DFT results

crystal & symmetry & case & observed & method & remark & result \\
\hline
L12 Ni$_3$Ge & - & in the Ni$_3$Si lattice & - & DFT (PBE) & - & mean nearest-neighbour distance 2.479 angstrom; average nearest-neighbor distance at the 12-coordinate Ge site 2.479 angstrom \\
YScAlN3 & Imm2 & at 8 GPa & - & BLYP & doubtful & average electron effective mass 0.33 m_0 \\
orthorhombic ordered GaP$_{0.25}$As$_{0.75}$ & Amm2, No. 38 & (001) plane strained biaxially by +3% & - & PET-OMat-S (machine-learned potential) & without LO-TO splitting & ω$_{max}$(Γ) 308 cm-1 \\
MnSnSe3 & R3 & +1% uniaxial strain along [0001] & - & HSE06 hybrid DFT & - & calculated VBM–CBM gap 0.00 eV \\
tetragonal SrCdVO$_4$ & I4mm, No. 107 & - & - & r2SCAN meta-GGA & doubtful: it includes the strain energy of another functional's geometry & E$_{form}$ -2.37 eV atom⁻¹ \\
rhombohedral ordered VS$_{1.75}$Se$_{0.25}$ & R3m, No. 160 & in the Hf$_4$S$_7$Se lattice & - & DFT-LDA & - & mean density of states in a window of roughly ±0.4 eV centred on E$_F$ 0.794 states/eV per atom; spin polarisation near the Fermi level 53.76 %; maximum local spin moment 1.224 μ_B \\
tetragonal ordered Sn$_{0.2}$Si$_{0.8}$C & I-4m2, No. 119 & +1.8% shear deformation between [100] and [001] & - & DFT (PBE) & - & average electron effective mass 0.30 m_0 \\
WMoTe4 & - & sheet & - & GLLB-SC & - & calculated VBM–CBM gap 1.51 eV \\
monoclinic MgSc$_2$GeO$_6$ & P2$_1$/c, No. 14 & - & - & rigid-ion Morse (force field) & - & Hill shear modulus 91.46 GPa; Hill-averaged Young's modulus 230.7 GPa; Poisson's ratio (Voigt–Reuss–Hill average) 0.261; speed of sound (longitudinal, polycrystalline) 7.926 km s⁻¹; polycrystalline shear wave velocity 4.508 km s⁻¹; Θ$_D$ (elastic) 682.7 K \\
Ge3Si7 & Cm & -2% biaxial strain in the (100) plane & - & GFN1-xTB (tight binding) & - & average volume per atom 22.1 Å³/atom \\
cubic ZnTiO$_3$ & Pm-3m, No. 221 & pressurized to 8 GPa & - & DFT (PBEsol) & doubtful & mean density of states in a window of roughly ±0.2 eV centred on E$_F$ 0.081 states/eV per atom \\
hexagonal ScNi$_5$ & P6/mmm, No. 191 & - & - & r2SCAN meta-GGA & - & mean density of states in a window of roughly ±0.2 eV centred on E$_F$ 0.747 states/eV per atom; spin polarisation near the Fermi level -53.27 %; maximum local spin moment 0.541 μ_B \\
triclinic AgNbOH$_3$ & P-1, No. 2 & - & - & DFT (PBEsol) & doubtful: it includes the strain energy of another functional's geometry & E$_{form}$ -0.45 eV atom⁻¹ \\
orthorhombic Ag$_3$Cu$_3$SnSb & Pmm2, No. 25 & (001) plane strained biaxially by -1% & - & DFT (PBEsol) & - & mean density of states in a window of roughly ±0.2 eV centred on E$_F$ 0.213 states/eV per atom; strain-induced change in total energy 1.516 meV per atom; ⟨σ$_∥$⟩ (tension positive) -1.493 GPa \\
monoclinic ordered Hg$_{0.5}$Zn$_{0.5}$S & Cm, No. 8 & - & - & r2SCAN meta-GGA & - & E$_{form}$ -0.56 eV atom⁻¹ \\
monoclinic PtPd$_2$NiSi$_4$ & Pm, No. 6 & - & - & DFT-LDA & - & mean density of states in a window of roughly ±0.2 eV centred on E$_F$ 0.292 states/eV per atom \\
AuCuSn2 & C2/m & - & - & DFT (PBE) & - & average volume per atom 21.6 Å³/atom \\
calcite CaCO3 & R-3c & +1.6% biaxial strain in the (0001) plane, other dimensions held & - & HSE06@PBE & - & calculated VBM–CBM gap 7.16 eV \\
rhombohedral InGaZnO$_4$ & R3m, No. 160 & - & - & DFT (PBEsol) & - & average volume per atom 11.7 Å³/atom \\
rhombohedral ScBi$_2$GaO$_6$ & R-3, No. 148 & - & - & HSE06 hybrid DFT & - & calculated minimum direct energy gap 3.970 eV \\
monoclinic TaW$_5$Mo$_2$ & Pm, No. 6 & (010) plane strained biaxially by -1% & - & MACE-MPA-0 (machine-learned potential) & - & strain-induced change in total energy 5.435 meV per atom; ⟨σ$_∥$⟩ (tension positive) -5.490 GPa \\
orthorhombic TiTaSi$_4$ & F222, No. 22 & pressurized to 16 GPa & - & DFT (PBE) & - & length of lattice vector a 4.683 angstrom; b-axis length 8.046 angstrom; unit cell dimension c 8.450 angstrom; crystal density 7.117 g cm⁻³; mean nearest-neighbour distance 2.492 angstrom; shortest Ti nearest-neighbour distance 2.518 angstrom \\
tetragonal Sr$_3$VMoO$_7$ & I4mm, No. 107 & - & - & DFT (PBE) & - & crystal density 5.456 g cm⁻³; mean nearest-neighbour distance 2.119 angstrom; length of lattice vector a 3.928 angstrom; unit cell dimension c 20.58 angstrom; average nearest-neighbor distance at the 6-coordinate V site 1.968 angstrom \\
6H-SiC & - & starting from the P63mc structure & density = 3.2 g/cm³ (α (6H)), a = 3.073, c = 15.07 Å (α, 6H) & DFT (PBE) & - & crystal density 3.156 g cm⁻³; mean nearest-neighbour distance 1.898 angstrom; length of lattice vector a 3.100 angstrom; unit cell dimension c 15.21 angstrom; shortest distance between silicon and a neighbouring atom 1.897 angstrom \\
V3Se4 & C2/m & - & - & r2SCAN meta-GGA & - & net magnetic moment μ 0.29 μ_B/atom \\
monoclinic Pt$_2$CoVSi$_4$ & Pm, No. 6 & - & - & DFT (PBE) & - & average nearest-neighbor distance at the 10-coordinate V site 2.661 angstrom \\
corundum-type Cr$_2$O$_3$ & - & under biaxial strain of +2% in the (10-10) plane, other dimensions fixed & unstrained Cr2O3 (R-3c): ordered moment = 2.8 μB (for Cr, 4.2 K) & r2SCAN meta-GGA & - & maximum local spin moment 2.824 μ_B; strain-induced change in total energy 12.22 meV per atom; ⟨σ$_∥$⟩ (tension positive) 10.16 GPa \\
trigonal ZrSiC$_2$ & P3m1, No. 156 & - & - & DFT-LDA & - & hole eff. mass (directional harmonic avg.) 0.659 m_0 \\
Ag & Fm-3m & - & volume = 17.06 Å³/atom (diffraction) & SevenNet-0 (machine-learned potential) & - & average volume per atom 18.1 Å³/atom \\
trigonal In$_2$AlP$_2$As & P3m1, No. 156 & - & - & GFN1-xTB (tight binding) & - & average volume per atom 24.8 Å³/atom \\
berlinite AlPO$_4$ & P3$_2$21, No. 154 & +2.25% shear deformation between [0001] and [11-20] & - & DFT (PBE) & - & average electron effective mass 0.52 m_0 \\
trigonal ordered In$_{0.5}$Al$_{0.5}$N & P3m1, No. 156 & uniaxially strained by -1.5% along [0001] & - & PET-OMat-S (machine-learned potential) & - & average volume per atom 13.2 Å³/atom \\